| Formula | Space group | System | experiment | Method | Remark | Calculated minimum direct energy gap [eV] |
|---|---|---|---|---|---|---|
| thallium cadmium antimonide (TlCdSb) | - | (010) slab, ≈10-Å-thick layer | - | HSE06 | - | 0.751 |
| monoclinic bismuth indium gallium sulfide (BiIn2GaS6) | P2_1/m, #11 | - | - | HSE06 | - | 2.749 |
| rhombohedral cadmium mercury sulfide (CdHgS2) | R3m, #160 | - | - | LDA | - | 0.231 |
| NaCdAs | F-43m | (110) surface, 18.4 Å film | - | r2SCAN | - | 0.339 |
| tetragonal MgBaPF | P4/nmm, #129 | (101) face, 7.8-Å-thick slab | - | HLE17 | - | 2.234 |
| orthorhombic BaAsF | Cmcm, #63 | (001) face, 6.5-Å-thick slab | - | HSE06 | - | 0.627 |
| orthorhombic TlO4Cl | Pnma, #62 | (001) face, 11.2-Å-thick slab | - | r2SCAN | - | 5.464 |
| Ba2ThCu2Se5 | C2/m | - | - | r2SCAN | - | 1.085 |
| rhombohedral SnPbPo2 | R-3m, #166 | - | - | r2SCAN | - | 0.174 |
| tetragonal barium zirconium nitride (BaZrN2) | P4/nmm, #129 | (100) face, 8.3-Å-thick slab | bulk BaZrN2 (P4/nmm): smallest direct gap = 1.99 eV (298 K, diffuse reflectance) | HLE17 | - | 2.242 |
| CuInTe2 | Pmn21 | (100) surface, 4.4 Å film | bulk CuInTe2 (I-42d): band gap = 0.96 eV (approximate) | GW (G0W0 from PBE) | - | 1.779 |
| monoclinic Sc3NO3 | P2_1/m, #11 | - | - | HSE12 | - | 2.885 |
| orthorhombic AlGaBAs3 | Imm2, #44 | (100) face, 11.3-Å-thick slab | - | HSE06 | - | 1.293 |
| monoclinic indium bismuth sulfide (InBiS) | C2/m, #12 | two-dimensional crystal, 2L | - | HSE06+D3 | - | 1.579 |
| orthorhombic Cd5S2Te3 | Imm2, #44 | (100) face, 8.8-Å-thick slab | - | HSE06 | - | 2.347 |
| tetragonal lithium thallium selenide (LiTlSe2) | I-42d, #122 | (110) face, 10.5-Å-thick slab | - | sX-LDA | - | 1.733 |
| cubic strontium tin fluoride (SrSnF6) | Fm-3m, #225 | - | - | SCAN+rVV10 | - | 6.580 |
| KTlO2 | R-3m | (11-20) surface, 6.9 Å film | - | HSE06 | - | 2.913 |
| triclinic ZrS2I2 | P-1, #2 | - | - | MS0 | - | 1.694 |
| W2SeTe3 | P21/m | sheet, 2 layers | - | LDA | - | 1.059 |
| monoclinic tin platinum sulfide (SnPt3S8) | P2/m, #10 | two-dimensional crystal, 3L | - | r2SCAN+D3(BJ) | - | 1.545 |
| MgNb2S4 | Pnnm | (100) surface, 11.5 Å film | - | HSE06 | doubtful: the run may have ended in a false, metastable or unconverged electronic or spin state | 0.293 |
| monoclinic PtSnS3Se | Cm, #8 | two-dimensional crystal, 3L | - | HSE06+D3(BJ) | - | 1.951 |
| orthorhombic magnesium zinc oxide (Mg2ZnO3) | Cmc2_1, #36 | (100) face, 9.8-Å-thick slab | - | HSE06 | - | 4.103 |